First-principles data

When CuCo₂As₂O₈ [P1̄] is calculated with r²SCAN+rVV10, the largest atomic spin magnetic moment is 2.638 Bohr magnetons.
When Cr₂GaN [R3m] is calculated with PBEsol (remark: doubtful: differences from other cells or methods may come from unequal k-meshes, smearings or other settings), the largest atomic spin magnetic moment is 0.260 Bohr magnetons. Experimentally, Cr2GaN (P63/mmc) has an ordered moment of 1.56 μB (for Cr, 6 K, neutron powder diffraction).
When alpha-Sr₂CuB₂O₆ is calculated with PBEsol, the largest atomic spin magnetic moment is 0.590 Bohr magnetons.
We ran PBEsol on GdCuO₂ [P6₃/mmc] and found that its largest atomic spin magnetic moment is 6.776 Bohr magnetons.
We ran PBEsol on Cr4Co3IrC2 [Cm] (remark: doubtful) and found that its largest atomic spin magnetic moment is 1.094 Bohr magnetons and its mixing enthalpy with respect to R3̄m Cr₂Ir₂C and R3̄m Cr₂Co₂C is -9.490 meV/atom.
We ran PBEsol on Mn₄Fe₂PtNi₃(110) [P4mm] (8.1-Å-thick slab) (remark: doubtful) and found that its largest atomic spin magnetic moment is 3.708 Bohr magnetons.
When Mn₄AlFeCo₂C₈ [C2] is calculated with PBEsol (remark: doubtful), the largest atomic spin magnetic moment is 0.050 Bohr magnetons.
When ScBiFe₂O₆ [Amm2] is calculated with r2SCAN (remark: not the ground state), the largest atomic spin magnetic moment is 3.834 Bohr magnetons.
When a neutral V-on-Sr antisite in SrAgVO4 [P21/m] (28-atom cell) is calculated with rMS-RPBEl, the largest atomic spin magnetic moment is 1.612 Bohr magnetons.
When Co₂AgCu(100) [I4/mmm] (3.6-Å-thick slab) is calculated with HISS (remark: doubtful: the cells may be in different spin or electronic states, so their differences needn't come from the stated change), the largest atomic spin magnetic moment is 2.010 Bohr magnetons.
We ran PBEsol+SOC on Rb₂PuCl₆(101̄0) [P3̄m1] (12.5-Å-thick slab) and found that its largest atomic spin magnetic moment is 3.829 Bohr magnetons and its maximum magnitude of the site-projected orbital moment is 3.084 Bohr magnetons.
When Cl substituting for O (site 4 of 5) in rubidium lanthanum tungstate (RbLaW₂O₈) [C2/m] (1 out of 16) is calculated with DD-RSH-CAM (remark: doubtful: differences from other cells or methods may come from unequal k-meshes, smearings or other settings), the largest atomic spin magnetic moment is 0.424 Bohr magnetons.
We ran HSE06 on MnCr2TaO8 [Cmmm] (remark: not the ground state) and found that its largest atomic spin magnetic moment is 2.853 Bohr magnetons.
When Ni₅O₈(100) [C2/m] (4.5-Å-thick slab) is calculated with vdW-DF2 (remark: not the ground state), the largest atomic spin magnetic moment is 1.358 Bohr magnetons.
We ran r2SCAN on LiNd2O3H [Immm] and found that its largest atomic spin magnetic moment is 2.907 Bohr magnetons.
We ran r²SCAN+D3(BJ)-ATM on CaMoSiO₅ [C2/c] and found that its largest atomic spin magnetic moment is 1.208 Bohr magnetons.
When La₄CoNi₃O₁₀ [P1̄] is calculated with HSE06, the largest atomic spin magnetic moment is 1.709 Bohr magnetons.
We ran r2SCAN on an atomically thin sheet of CoSb₂O₃Br₂ and found that its largest atomic spin magnetic moment is 2.544 Bohr magnetons.
We ran HSE06 on a (001) slab of gadolinium disulfide (GdS₂) [P2₁/c] (15.5-Å-thick slab) and found that its largest atomic spin magnetic moment is 7.014 Bohr magnetons.
When Ca₂RhF₈(001) [C2/m] (12.7-Å-thick slab) is calculated with r2SCAN, the largest atomic spin magnetic moment is 0.639 Bohr magnetons.
When Cs₄IrS₃O [P1] is calculated with HSE06 (remark: not the ground state), the largest atomic spin magnetic moment is 1.216 Bohr magnetons.
When U₃Pd₃Sb₄ [I4̄3d] is calculated with LDA, the largest atomic spin magnetic moment is 1.904 Bohr magnetons.
When a (010) slab of barium cobaltite (BaCoO₃) [Cmcm] (9.6-Å-thick slab) is calculated with PBEsol (remark: doubtful: the cells may be in different spin or electronic states, so their differences needn't come from the stated change), the largest atomic spin magnetic moment is 1.552 Bohr magnetons.
When an atomically thin sheet of Mg₂VBr₆ [C2/m] (2 monolayers) is calculated with r2SCAN, the largest atomic spin magnetic moment is 2.664 Bohr magnetons.
When MgFeF₄(001) [C2/c] (5.3-Å-thick slab) is calculated with r²SCAN+rVV10, the largest atomic spin magnetic moment is 3.603 Bohr magnetons.
We ran optPBE-vdW on MgCoO₃ [R3̄] and found that its largest atomic spin magnetic moment is 0.689 Bohr magnetons.
When a neutral I-on-Ge antisite in Cs2GeI4 [I4/mmm] (35-atom cell) is calculated with PBEsol, the largest atomic spin magnetic moment is 0.372 Bohr magnetons.
We ran TM on BaCaMnTe₃ [Cmcm] (remark: not the ground state) and found that its largest atomic spin magnetic moment is 4.218 Bohr magnetons.
When the (001) surface of NaCuF3 [Pnma] (10.7 Å film) is calculated with SOGGA, the largest atomic spin magnetic moment is 0.689 Bohr magnetons.
When orthorhombic copper germanate is calculated with MS-PBEl (remark: not the ground state), the largest atomic spin magnetic moment is 0.000 Bohr magnetons.
We ran TASK on Rb₂CoF₆ [Fm3̄m] and found that its largest atomic spin magnetic moment is 3.538 Bohr magnetons.
When InMnF₃(100) [Ama2] (8.1-Å-thick slab) is calculated with r2SCAN (remark: not the ground state), the largest atomic spin magnetic moment is 4.305 Bohr magnetons.